Simulation summary

ordered Nb0.4Ta0.6C (space group C2/m, No. 12) | PET-MAD-S 1.6 (machine-learned potential) | bulk modulus: 238 GPa
Ba3HfSn2O9 (space group P4/mmm) | GGA-PBEsol | formation energy: -2.7 eV per atom
ordered Ga0.8Al0.2P (space group R3m, No. 160), -2.25% (0001) biaxial strain, out-of-plane dimension fixed | DFT-LDA | calculated band gap: 1.2 eV
SrAu5 (space group P6/mmm, No. 191) | r²SCAN | volume: 21 Å³ per atom; vs experiment: volume = 21.10 Å³/atom (diffraction)
cubic GeTe | DFT-LDA | volume: 25 Å³ per atom; vs experiment: volume = 27.27 Å³/atom (diffraction)
Ti2AgN2 (space group P4mm, No. 99), external pressure of 10 GPa | GGA-PBEsol | density of states within about 0.2 eV of the Fermi level: 0.459 states/eV per atom
WCrAs2Cl2 (space group P-6m2) | LDA (VWN) | magnetic moment: 0.0 μB per atom
Au3Sn (space group Fm-3m, No. 225) | GGA-PBEsol (remark: without LO-TO splitting) | highest zone-center phonon: 109 cm⁻¹
VNbS2Se2 (space group P3m1, No. 156) | GGA-PBE | density of states within about 0.2 eV of the Fermi level: 0.606 states/eV per atom | spin polarisation near the Fermi level: -16.57 % | largest spin moment on one atom: 0.908 μB
In4PAs2Sb (space group Amm2, No. 38), +1.6% strain applied along the [010] axis | GGA-PBE | energy relative to the unstrained cell: 1.566 meV/atom | uniaxial stress, positive in tension: 1.022 GPa
rock-salt NaH, -0.5% (001) biaxial strain | HSE06@PBE | calculated band gap: 4.9 eV
Mg2ZnO3 (space group Pmmm), at 6 GPa | GGA-PBEsol | static dielectric constant: 12
Pd | rev-vdW-DF2 | elastic constant C44: 72.78 GPa | Poisson's ratio (Hill average): 0.376 | longitudinal speed of sound in a polycrystal: 4.613 km/s | transverse speed of sound in a polycrystal: 2.057 km/s | elastic Debye temperature: 279.3 K; vs experiment: C44 = 71.7 GPa (fcc, 298 K), Poisson's ratio = 0.39 (fcc, 298 K, annealed), longitudinal speed of sound = 4372 m/s (polycrystal, 293 K), transverse speed of sound = 2.005 km/s (cubic, 0 K), Debye temperature = 274 K (fcc)
Pb2ZrTiO6 (space group P4mm, No. 99) | GGA-PBEsol | volume: 13 Å³ per atom
Cs2CuAsF6 (space group P4/mmm, No. 123) | SevenNet-0 (machine-learned potential) | formation energy: -2.1 eV per atom
Sr2HfTiO6 (space group P4/mbm, No. 127) | GGA-PBE | formation energy: -3.3 eV per atom